DFT results

According to DFT (r2SCAN), the zinc-blende SiC (110) surface (d_slab = 6.2 Å, hydrogen termination) has an E_vac − E_CBM of 2.48 eV.

At the r2SCAN+D4 level, Sb3GaSe2S2Te2 (Cm) (remark: doubtful: the cell and its end members may not have kept one structure) shows a ΔE_mix vs. Cm Sb3GaSe4Te2 and Cm Sb3GaS4Te2 of 14.15 meV/atom.

According to DFT (PBEsol), the Al5P3As2 (100) surface (Imm2) (film thickness 5.9 Å) has an E_vac − E_CBM of 5.22 eV.

According to DFT (PBE), SnSiGe2 (P3m1) has a density of states N(E) averaged over approximately EF ± 0.4 eV of 0.115 states/eV per atom.

At the PBE0@PBE level, a sheet of Hf3S5Te shows a calculated energy gap of 2.42 eV.

According to DFT (r2SCAN), a neutral oxygen monovacancy (VO) (site 1 of 8) in HfTi3O8 (Cm) (36-site supercell, all Δμ = 0 relative to the elemental phases) (remark: doubtful: it includes the strain energy of another functional's geometry) has a formation enthalpy of 5.52 eV.

According to PW91, a germanium dopant on a phosphorus site (GeP) in In2PN (P-4m2) (site fraction 1/8) (remark: doubtful) has a net μ_spin per cell of 0.185 μB and a largest single-site spin moment (m_max) of 0.051 μB.

According to DFT (PBEsol), the ZrCuSiP (100) surface (P4/nmm) (film thickness 7.1 Å) has a surface formation energy of 2.01 J/m2.

At the DFT (r2SCAN) level, a neutral Si vacancy in Pd2Si (Pnma) (24-atom cell) shows a density of states N(E) averaged over approximately EF ± 0.4 eV of 0.270 states/eV per atom.

According to AM05, AlIn2GaTe2Se2 (C2) has a formation energy per atom of -0.25 eV atom⁻¹.

At the rigid-ion Morse (force field) level, the perovskite GdScO3 (100) surface (film thickness 5.8 Å) shows a surface formation energy of 1.41 J/m2.

According to DFT (PBE), a neutral interstitial fluorine atom (F_i) in Bi2FeAlO6 (R3) (30-atom supercell) has a largest atomic shift in the host crystal of 1.248 Å.

At the MS2 level, OsFeNi2B4 (Pm) shows a density of states N(E) averaged over approximately EF ± 0.4 eV of 0.382 states/eV per atom.

According to DFT (PBEsol), a neutral indium self-interstitial (In_i) in Sc2YInO6 (R3) (40-atom supercell) has a largest atomic shift in the host crystal of 1.303 Å.

At the DFT (PBEsol) level, Ba2Sn2Hf3ZrO12 (Cm) shows a CBM effective mass of 0.77 m_0.

According to DFT (PBE), the MnGe (001) surface (P213) (film thickness 7.1 Å) has a total magnetic moment per atom of 1.22 μB per atom.

At the PET-OMat-S (machine-learned potential) level, TaNbN2 (P-6) shows a formation energy per atom of -1.12 eV atom⁻¹.

At the DFT (PBE) level, TaZnB4 (Pmmm) shows a density of states N(E) averaged over approximately EF ± 0.4 eV of 0.175 states/eV per atom.

According to optB88-vdW, a neutral indium monovacancy (VIn) (site 2 of 2) in ScIn2AlO6 (R3) (40-site supercell, all Δμ = 0 relative to the elemental phases) (remark: doubtful: it includes the strain energy of another functional's geometry) has a formation enthalpy of 7.86 eV.

According to DFT (PBEsol), a neutral Sb interstitial in GaBSb2 (P-4m2) (32-atom cell) has a calculated HOMO-LUMO energy gap ΔEHL of 0.000 eV.

At the GLLB-SC level, W2MoS6 (Cm) shows a calculated energy gap of 1.31 eV.

According to vdW-DF-cx, the ZrO2 (100) surface (Pca21) (film thickness 7.9 Å) has a calculated energy gap of 3.56 eV. In the lab, ZrO2 (phase not stated) shows a band gap of 5.8 eV (gate oxide).

According to HSEsol, the InAlAsSb (11-20) surface (R3m) (film thickness 8.7 Å) has a calculated energy gap of 1.50 eV.

According to PBE+D3(BJ), a sheet of Mg2H2O3 (P-3m1) (2L) has a cleavage energy Ecl of 0.57 J/m2.

According to PBEsol+D3(BJ), a neutral phosphorus-on-arsenic antisite defect (PAs) in Al2PAs (R3m) (biaxial ε∥ = +4.5% in (0001) ({111} in cubic indices), 28 atoms/cell, μi from the pure elements) (remark: doubtful: it includes the strain energy of another functional's geometry) has a formation enthalpy of -0.13 eV.

According to SCAN, O3-type NaCrS2 (R-3m) has a calculated largest spacing between adjacent energy levels near the Fermi level of 1.952 eV and a calculated HOMO-LUMO energy gap ΔEHL of 1.952 eV.

According to SevenNet-l3i5 (machine-learned potential), Zr2S3O (Pmc21) has a bulk elastic modulus of 116 GPa.

At the DFT (PBE) level, a neutral carbon monovacancy (VC) (next to 1 Si and 3 Ta) in TaSiC2 (P63mc) (32-atom supercell) shows a density of states N(E) averaged over approximately EF ± 0.4 eV of 0.353 states/eV per atom.

At the PBE+D3(BJ) level, a neutral interstitial oxygen atom (O_i) in WMoSe4 (P-6m2) (24-site supercell, all Δμ = 0 relative to the elemental phases) shows a formation enthalpy of 0.88 eV.

At the DFT (r2SCAN) level, the rock-salt PbS (110) surface (film thickness 6.4 Å) shows an electron work function of 4.36 eV. Experiment gives PbS (Fm-3m) a work function of 4.8 eV.

At the HSE06@PBE level, a carbon dopant on a nitrogen site (CN) (site 2 of 4) in YAl3N4 (P3m1) (site fraction 1/16) shows a calculated largest spacing between adjacent energy levels near the Fermi level of 1.546 eV, a calculated HOMO-LUMO energy gap ΔEHL of 1.194 eV, a net μ_spin per cell of 1 μB and a largest single-site spin moment (m_max) of 0.174 μB.

At the PBE+D4 level, the (110) surface of AlN (Fm-3m) (10.1 Å film) shows a calculated minimum direct band gap of 1.087 eV. Measurements on AlN (F-43m) find a smallest direct gap of 5.93 eV (film, spectroscopic ellipsometry).